With DD-PBE0 on r2SCAN geometries, we obtain for interstitially incorporated Rh in amorphous In2O3 (midgap Fermi level) (remark: not checked against measurements; a learned potential made the glass; charge or spin leaves the guest in some cells; an electronic state is unsure) a lowest-energy charge state of 3 e.
Calculations on the band of the bend of OH bonded to two Hf (the 4th highest in wavenumber of 6 such; 2 modes per cell) on a-HfO2 (6.7 OH/nm²) (computational cell 1.2 nm² in area) with r2SCAN+rVV10 (remark: such values missed their lab check in r2SCAN+rVV10; one small patch, and a learned potential made the glass) yield an intensity-weighted ⟨ν̃_harm⟩ of 736 cm⁻¹ and a harmonic wavenumber ν̃ of the deuterated analogue (D instead of H) of 567 cm⁻¹.
With DFT (PBEsol), we obtain for monoclinic CoGe (C2/m) a lattice constant a of 11.5224 Å, a lattice parameter b of 3.7145 Å and a c-axis length of 4.8635 Å. Measurements on it find a = 11.65, b = 3.807, c = 4.945 Å (on the paper's own axes).
With transition-state theory on rev-vdW-DF2//r2SCAN+rVV10, we obtain for the etch step (*O)3SiBr + HF(g) → (*O)3SiF + HBr(g) (HF replacing Br) on hydroxylated α-cristobalite SiO2(101) (4.9 OH/nm², single silanols) (simulation box with 1.63 nm² in-plane area) (remark: r2SCAN+rVV10 missed its lab check on barriers) a log₁₀[k(25 °C)/s⁻¹] for reaction from the adsorbed complex of -13.3, a log₁₀[k(250 °C)/s⁻¹] for reaction from the adsorbed complex of -2.3 and a log₁₀[k(600 °C)/s⁻¹] for reaction from the adsorbed complex of 3.6.
Calculations on an O atom (bonded to 2 In and 2 Zn at 1.99 to 2.27 Å) (the lower in coupling of 2 such) in non-crystalline In–Ga–Zn oxide with [In]:[Ga]:[Zn] = 5:1:3 (quenched sample no. 5, free of defects) with r2SCAN with semicore states (remark: such values missed their lab check; a learned potential made the glass) yield a ¹⁷O quadrupole coupling constant (C_Q) of -1.51 MHz.
With r2SCAN meta-GGA, we obtain for N_O point defect close to the interface of amorphous HfO2 on amorphous InGaZn4O7 (1.9 Å deep in the a-InGaZn4O7 layer measured from interface 2, bonded to 1 Ga, 1 In and 2 Zn) (remark: one site in one model; a metastable level in HSE06; the glass itself may hold the carrier; a nearby site is lower; a lower state of another sort isn't counted; includes a wider rearrangement of the stack; not converged with the cell's size; the same calculation in HSE06 missed its lab check) an ε(+5/+4) − E_VBM, a-InGaZn4O7 of 1.14 eV and an ε(+4/+3) − E_VBM, a-InGaZn4O7 of 0.93 eV.
Calculations on an N atom (in NH2; bonded to 2 H, and to Ga of the surface; accepting an H bond from O) of the adsorbed product of the step OH* + NH3 → NH2* + H2O on hydroxylated β-Ga2O3(010) surface with 5.8 terminal and 5.8 bridging OH groups per nm² (θ = 0.73 nm⁻²) with PBEsol ΔSCF on r2SCAN+rVV10 geometries (remark: its lab check passed, but had no case like this; the product may have lower forms) yield a binding energy Eb of the nitrogen 1s level with respect to the vacuum level of the surface without adsorbates (calibrated to one measured line) of 403.15 eV.
Calculations on the reaction Ba(py)* + 2 F* → Ba vacancy + BaF2(py)(g) (py = pyridine) at a top Ba atom (originally bonded to 7 F) on BaF2(111) (1.48 nm² cell) with RPBE//r2SCAN+rVV10 (remark: not checked against measurements) yield an energy change on desorption of the etch product of 3.66 eV.
Calculations on the band of the antisymmetric deformation of CH3 bonded to N (the higher in wavenumber of 2 such; 2 modes per cell) at the reacting site after the step SiMe3(NMe2) → SiMe3* + NMe2* on bare Mo(110) (1.1 nm² cell) with DFT (PBEsol) (remark: such values missed their lab check in r2SCAN+rVV10; the product may have lower forms) yield an intensity-weighted ⟨ν̃_harm⟩ of 1412 cm⁻¹.
With PBE0-D3(BJ)//ωB97X-D3(BJ), we obtain for the electron-induced heterolysis Sb(NCO)3 → Sb(NCO)2⁺ + NCO⁻ in the gas phase (remark: not checked against measurements) a thermochemical threshold Eth(0 K) of 7.92 eV.
Calculations on a 5-atom Sb cluster on the bare, p(2×2)-reconstructed Si(100) surface with buckled dimers (most stable 3D or vertical isomer) with r2SCAN+rVV10 yield a minimum Sb-Sb interatomic distance in the cluster of 2.87 Å, a d_min(Si_surf) of 2.56 Å, a sum of the Hirshfeld spin moments of the cluster atoms of 0.0 Bohr magnetons and a cluster/support interaction energy with the isolated cluster kept at its adsorbed geometry (positive for attraction) of 8.04 eV.
With ωB97X-D3(BJ), we obtain for the product complex of the gas-phase protolysis Hf(N(CH3)2)4 + H2O2 → Hf(N(CH3)2)3(OOH) + HN(CH3)2 (multiplicity: singlet) a S − S(separated reactants) at 298 K and 1 bar of -190.6 J/(mol K) and a Hirshfeld charge of the first reactant fragment of 0.07 e.
Calculations on an O atom (bonded to 4 In at 2.10 to 2.19 Å) in amorphous oxide of In and Zn in the atomic ratio 2:1 (quenched sample no. 7, free of defects) with r2SCAN with semicore states (remark: such values missed their lab check; a learned potential made the glass) yield a ¹⁷O quadrupole coupling constant (C_Q) of 1.59 MHz.
Calculations on the O atom (of those within 4 Å) whose 1s level changes most at an O vacancy (charge +2) in amorphous In-Ga-Zn oxide (In:Ga:Zn = 1:4:1) with HSE06 ΔSCF on r2SCAN geometries (remark: not checked against measurements; a learned potential made the glass; without the cell's charged background, about 0.2 eV higher per unit of positive charge; most sites include a lasting rearrangement of the glass) yield a mean O 1s core-level binding-energy shift over 34 sites (relative to the O mean in the defect-free film) of 0.29 eV, an O 1s binding energy minus its mean over O atoms in the defect-free film, lowest of 34 sites of -0.68 eV, a ΔBE(O 1s) relative to the O mean in the defect-free film (max of 34 sites) of 1.30 eV, a site-averaged oxygen 1s core-electron binding energy shift (ΔCEBE) for the 4 sites bonded to 2 gallium and 1 zinc atoms, relative to the oxygen mean in the defect-free film of 0.55 eV, a mean O 1s binding energy of the 11 sites bound to 3 Ga minus that of all O atoms in the defect-free film of 0.47 eV and a site-averaged oxygen 1s core-electron binding energy shift (ΔCEBE) for the 3 sites bonded to 1 gallium and 2 zinc atoms, relative to the oxygen mean in the defect-free film of -0.14 eV.
With DFT (PBEsol), we obtain for the band of the symmetric N-C stretch of CH3 bonded to N (one mode per cell) at the reacting site after the step SiMe3(NMe2) → SiMe3* + NMe2* on bare m-ZrO2(-111) (computational cell 1.3 nm² in area) (remark: the product may have lower forms) a mean bond length ⟨r⟩ of the stretching bonds of 1.466 Å.
Calculations on an H that isn't a hydroxyl's at an O vacancy holding one H (charge 0; with one electron trapped on metals) in amorphous InGaZnO4 (cooled at 270 K/ps) with HSE06 on r2SCAN geometries (remark: not checked against measurements; a learned potential made the glass; such forms are almost never the stable ones; some sites may ionize in a larger cell; some sites aren't minima in HSE06; some sites have a separate and much higher structure than the next lower charge's) yield a ¹H isotropic hyperfine coupling a_iso averaged over 21 sites of 44 MHz, a lowest ¹H Fermi contact hyperfine coupling among 21 sites of 3.0 MHz, a maximum isotropic ¹H hyperfine coupling constant over 21 sites of 205 MHz, a 1σ(A_iso) for ¹H over 21 sites of 59 MHz, a mean isotropic hyperfine coupling constant of ¹H over the 3 sites bonded to 1 In and 1 Ga of 81 MHz and a mean isotropic hyperfine coupling constant of ¹H over the 5 sites bonded to 1 In and 1 Zn of 26 MHz.
Calculations on CH2CHCH(a) → CHCHCH(a) + H(a) on the Ir(100) facet with harmonic transition-state theory on r2SCAN+rVV10//rev-vdW-DF2 (remark: the same calculation in rev-vdW-DF2 missed its lab check on barriers) yield a log10 k_fwd (s⁻¹) at 200 °C of 13.0, a log10 k_fwd (s⁻¹) at 300 °C of 13.0, a log10 k_fwd (s⁻¹) at 400 °C of 13.0 and a log10 kb (s⁻¹ per site, unit coverages) at 300 °C of 6.8.
With TASK, we obtain for interstitial H in the near-interface region of a pseudomorphic Al0.5Ga0.5N/GaN(0001) heterostructure (Al0.5Ga0.5N/GaN(000-1) (N face) interface 2, 5.1 Å into the GaN, 1 N bonded at q = +1, 3 Ga bonded at q = -1) (remark: one site in one model; shallow levels aren't counted; its depth differs with its charge) a preferred charge state in the p-type limit (Fermi level at the GaN VBM) of 1 e and a thermodynamically stable charge state at EF = E_CBM in GaN of -1 e.
Calculations on Si–N bond rupture upon HF attack on the silicon nitride model compound SiF3-NHSiF3 in aqueous media (3 extra explicit H2O, [etchant] = 1 M, associative pathway) with ωB97M-V/SMD//B3LYP-D4 (remark: this method missed its lab check) yield a ΔEel(separated reactants → reactant complex) of -31.2 kJ mol⁻¹, an electronic energy ΔE of transition state 1 (2 hydrogen transfers and Si–F bond formation) referenced to the free reactants of -29.0 kJ mol⁻¹, a ΔE_elec of the first intermediate (adduct) vs. separated reactants of -85.2 kJ mol⁻¹, a TS2 electronic energy referenced to the free reactants (Si-O bond-forming step) of -49.2 kJ mol⁻¹, an electronic energy of the adduct intermediate IM2 with respect to the separated reactants of -62.5 kJ mol⁻¹ and an electronic energy ΔE of the third TS (transfer of H) measured from the isolated reactants of -63.8 kJ mol⁻¹.
With B3LYP-D4/C-PCM, we obtain for TS2 for the aqueous H2O2 oxidation of the Si-Si bond in the SiH(SiH3)2-SiH3 silicon cluster (4 further explicit waters, etchant at 1 mol/L, multistep oxidation; at this point: Si-O forms, Si-Si breaks, O-O breaks and 2 H transfers) a Si–Si distance to the leaving group of 2.471 Å, a modulus of the imaginary frequency ωi of 526 cm⁻¹, an internuclear distance of the nascent Si–O bond of 2.563 Å and an angle between the forming bond and the leaving-group bond of 42 °.
Calculations on the Sr–F complex (Sr_{La}–F_{O}) in rhombohedral perovskite LaAlO3 (most favourable atomic arrangement for each defect charge) with HSE06 hybrid DFT (remark: rough, as the host's stress is far from linear; the supercell may bias an open shell's anisotropy; depends on the cell's size; not checked against measurements) yield a dE_f/dε_∥ ((001) biaxial strain, tension positive, charge state +1, EF = E_VBM) of 169 meV/%, a rate of change of the formation energy with uniaxial-stress tensile strain along [100], q = +1, Fermi energy at the valence band edge, lowest value over orientations of -28 meV/% and a max. dE_f/dε over orientations (uniaxial stress ∥ [100], tensile ε > 0, q = +1, EF = E_VBM) of 97 meV/%.
With DD-r2SCAN, we obtain for the Y–F complex (Y_{Al}–F_{O}) in α-Al2O3 (most favourable atomic arrangement for each defect charge) (remark: not checked against measurements) an algebraically smallest eigenvalue of Pij, the elastic dipole tensor, in the -1 charge state with EF at the valence-band edge (positive if the crystal expands) of 13.0 eV, an intermediate principal value of the force dipole tensor (elastic dipole, positive for dilation of the crystal) in the -1 charge state, EF at the valence band top of 36.2 eV and a maximum eigenvalue of the elastic dipole tensor Pij for q = -1 and EF = E_VBM (positive = expansive) of 46.7 eV.
With DFT (PBEsol), we obtain for W randomly substituted for Ni in cubic NiSi2 (Fm-3m, no. 225) (5.8 defects per 100 lattice sites, i.e. 17% of the Ni sublattice) an atomic RMSD from ideal lattice sites of 0.21 Å and an ε_max, largest principal strain against the volume-matched perfect crystal, in any cell, ±2 pp of 1.3 %.
With harmonic transition-state theory on r2SCAN+rVV10//rev-vdW-DF2, we obtain for the reaction HI* → H* + I* on Ru(0001) precovered with 1.3 hfac per nm² (1.59 nm² cell, hfac: hexafluoroacetylacetonate) (remark: the same calculation in rev-vdW-DF2 missed its lab check on clean surfaces' barriers; the saddle is mainly another motion than the bond's breaking) a log10 k_fwd (s⁻¹) at 200 °C of 12.3, a log10 k_fwd (s⁻¹) at 300 °C of 12.4, a log10 k_fwd (s⁻¹) at 400 °C of 12.5 and a log10 kb (s⁻¹ per site, unit coverages) at 300 °C of -8.0.
With HSE06 (relaxed in HSE06), we obtain for an O vacancy with one H inside, in amorphous InYO (cation ratio In:Y = 5:1) (remark: a learned potential made the glass; not checked against measurements; in r2SCAN it would probably ionise first at some sites) an inter-site standard deviation of the lowest single-step barrier, metal-bound H to hydroxyl, charge +1 of 0.38 eV and a standard deviation of the minimum single-jump activation energy across sites (H hopping among metals, charge +1) of 0.73 eV.
With optB86b-vdW on r2SCAN geometries, we obtain for a Re-for-Zr substitution in cubic ZrN (Fm-3m, no. 225) (remark: not checked against measurements) a dissolution energy of Re with elemental bulk Re and Zr as reference states of 4.91 eV.
Calculations on the gas-phase oxidative addition RhCp + HBr → RhHCpBr with ωB97X-D3(BJ) yield a Br–H distance in the product (broken bond) of 2.75 Å, a BO_Mayer(Br–H) of the broken bond in the product of 0.03, a length of the newly formed Rh–Br bond in the product of 2.37 Å, a MBO of the newly formed Rh–Br bond in the product of 0.89, a length of the newly formed Rh–H bond in the product of 1.55 Å and a MBO of the newly formed Rh–H bond in the product of 0.90.
Calculations on O on C's site next to interstitial H in 4H-SiC (P63mc) (on the quasi-cubic site of C, net spin 1 μB at charge 0 and 0 μB at charge -1, in a metastable form at charge 0) with HISS (remark: one vibration describes it poorly; such barriers missed their lab check, and real ones can be far lower) yield a classical electron trapping barrier from configuration-coordinate potential energy curves, defect charge 0 before capture of 0.87 eV.
With HSE06 on r2SCAN geometries, we obtain for substitutional Sn on the Ga site at the Ga core of the undissociated 60° dislocation in cubic GaAs (F-43m, no. 216) (Burgers vector 1/2⟨110⟩, line along ⟨110⟩, glide plane (111), core structure: glide set, with a 5/7 ring and a single period, one defect per 16.0 Å of line) (remark: not checked against measurements) a stable q (core site, EF − EV = Eg/2) of -1 e and an equilibrium charge state q in the bulk for EF = E_VBM + Eg/2 of 1 e.
With harmonic transition-state theory on r2SCAN+rVV10//rev-vdW-DF2, we obtain for the reaction Al(CH2CHCH2)(C2H5)2* → Al(C2H5)2* + CH2CHCH2* on Al-terminated Ni2Al3(10-11) (remark: the same calculation in rev-vdW-DF2 missed its lab check on barriers) a log10 k_fwd (s⁻¹) at 200 °C of 11.5, a log10 k_fwd (s⁻¹) at 300 °C of 11.7, a log10 k_fwd (s⁻¹) at 400 °C of 11.9, a log10 kb (s⁻¹ per site, unit coverages) at 300 °C of 7.7 and a log10 of the probability of reaction per surface impingement from the gas at 300 °C of 0.0.
Calculations on an interstitial H atom in bromellite (BeO) (spin magnetic moments of 0 and 1 μB in charge states +1 and 0, respectively, metastable in charge state +1) with HISS (remark: one charge is never the lowest (negative U); one vibration describes it poorly; such values missed their lab check) yield a Huang–Rhys factor on the q = +1 potential energy surface, starting from the q = 0 structure of 21, a ħΩ (charge +1, +1/0 configuration coordinate) of 224 meV, a Huang–Rhys factor on the q = 0 potential energy surface, starting from the q = +1 structure of 38, a ħΩ (charge 0, +1/0 configuration coordinate) of 110 meV and a spectral width of the emission at T = 0 K (h⁺ capture, initial q = 0) of 0.82 eV.
Calculations on a Si dangling bond (backed by three Si) with added NH2 near the interface of SiO2 on Si0.75Ge0.25(001) strained to Si (0.8 Å into the Si0.75Ge0.25 from interface 2) with r2SCAN meta-GGA (remark: one site in one model; the site was built around H, so may be tight; a lower structure may be missing; its depth differs with its charge; not checked against measurements) yield a passivation reaction energy (negative = exothermic) with N2 and H2 molecules as reservoirs, EF at mid-gap of Si0.75Ge0.25 of -2.00 eV and an energy of passivation by NH3 with release of 1/2 H2 (exothermic if negative), Fermi level at mid-gap of Si0.75Ge0.25 of -1.01 eV.